First-principles data

Cd2HfZrO6 [R3] by HSE06@PBE -> calculated Eg 3.83 eV
B20 nickel monosilicide by BLYP -> compression modulus 151 GPa [measured: bulk modulus = 161 GPa (powder, diamond anvil cell XRD at room temperature)]
orthorhombic Hf3N2O3 [Cmc21, orthorhombic] by DFT (PBEsol) -> volumetric mass density 9.194 g/cc, mean nearest-neighbour distance 2.053 Å, unit-cell parameter a 3.929 Å, length of lattice vector b 10.57 Å, unit cell dimension c 10.63 Å, average Hf-site bond length (6 nearest neighbors) 2.138 Å
Ga2AlAs3 [Cm] by PET-OMat-S (machine-learned potential) -> Voigt–Reuss–Hill shear modulus 39.33 GPa, Hill-averaged Young's modulus 97.37 GPa, ω_max(Γ) of the simulation cell 343.6 1/cm, energy relative to the Imm2 ordering -0.279 meV per atom
tetragonal LiNd2Co2 [P4/mbm, tetragonal] by DFT (PBE) -> unit-cell parameter a 7.348 Å, unit cell dimension c 3.957 Å
MoTaTe4 [P-6m2] by rev-vdW-DF2 -> volume per atom 26.1 A^3/atom
Li2H6SeSO10 [P1], +1.6% biaxial strain in the (010) plane by MACE-MPA-0 (machine-learned potential) -> volume per atom 11.1 A^3/atom
Cd2SnGeAs4 [P1] by DFT (PBEsol) -> volume per atom 26.8 A^3/atom